compound & symmetry & method & average volume per atom [A^3/atom] & measured \\
\hline
Ti$_3$Mg$_2$O$_8$ & P6$_3$mc, #186 & r2SCAN+U & 11 & - \\
15R-ZnS & R3m, #160 & r²SCAN & 20 & volume = 19.85 Å³/atom (15-layer polytype, diffraction) \\
Pd$_5$Hf$_3$ & P4/mmm, #123 & r2SCAN+rVV10 & 17 & - \\
Ga$_4$Mg$_7$Sr$_3$ & C2/m, #12 & r²SCAN & 25 & - \\
Y3C & Immm & rev-vdW-DF2 & 25 & - \\
Mg3Si9B36C & R3m & r²SCAN & 10 & - \\
W$_3$Sc$_2$O$_{12}$ & Pbcn, #60 & r2SCANh & 18 & volume = 18.18 Å³/atom (200 K, diffraction) \\
GaTe & R3m & r2SCAN+D4 & 31 & GaTe (C2/m): volume = 29.94 Å³/atom (diffraction) \\